DFT results

When CoZn<sub>2</sub>Ga (Pmmn) is calculated with r²SCAN with spin–orbit coupling, the magnetocrystalline anisotropy energy per unit volume is 0.22 MJ/m³ and the magnetocrystalline energy is 0.070 meV per magnetic atom.
When holes in hexagonal BaTiO3 (P63/mmc) is calculated with r²SCAN with spin–orbit coupling, the (S²σ/τ)_max at room temperature subject to abs(S) ≥ 100 μV/K is 7.5 ×10¹⁰ W/(m K² s).
We ran r²SCAN+rVV10 with HSE06 band edges on R3m Sb2TeSe2(0001) on P-3m1 PtS2(0001) (remark: this method missed its lab check) and found that its valence band lineup (Sb<sub>2</sub>TeSe<sub>2</sub> measured from PtS<sub>2</sub>) is 0.52 eV and its conduction band lineup (Sb<sub>2</sub>TeSe<sub>2</sub> measured from PtS<sub>2</sub>) is -0.35 eV.
When RbTlHg<sub>2</sub>Se<sub>4</sub> (I222) is calculated with r²SCAN+rVV10, the EFG tensor eigenvalue V<sub>zz</sub> for Hg is -63.4 ×10²¹ V/m², the Hg-site field-gradient asymmetry parameter is 0.08, the abs(C<sub>Q</sub>) for Hg is 593 MHz and the highest zero-field quadrupole resonance frequency of the Hg nuclei is 297 MHz.
As measured, Li2O (Fm-3m) has a Young's modulus of 140 GPa (ceramic), a C11 of 202 GPa (300 K, inelastic neutron scattering) and a C12 of 21.5 GPa (300 K, inelastic neutron scattering). When Li<sub>2</sub>O (Fm-3m) is calculated with MS2, the effective isotropic shear modulus μ is 74.9 GPa, the orientation-averaged Young's modulus is 175 GPa, the Poisson's ratio (polycrystalline average) is 0.170, the second-order elastic constant C<sub>11</sub> is 220 GPa, the second-order elastic constant C<sub>12</sub> is 22.9 GPa and the second-order elastic constant C<sub>13</sub> is 22.9 GPa.
We ran r²SCAN with HSE06 band edges on Cl<sub>O</sub> in CaGa<sub>2</sub>O<sub>4</sub> (Pna2<sub>1</sub>) (Wyckoff 4a (0.09, 0.13, 0.52), at the chemical potential limit that most favors the defect) and found that its formation energy with the Fermi level at midgap is 0.35 eV.
We ran r²SCAN on YSi<sub>3</sub>N<sub>5</sub> (P2<sub>1</sub>2<sub>1</sub>2<sub>1</sub>) and found that its index of refraction for a-polarized light is 2.200, its refractive index for light polarized along the b axis is 2.200 and its n<sub>c</sub> is 2.192.
When Fe on Y's site in Y3Au3Bi4 (I-43d) is calculated with HSE06 (remark: further charges may be stable), the (−/2−) CTL above the VBM is 0.69 eV and the (−/2−) CTL below the CBM is 0.05 eV.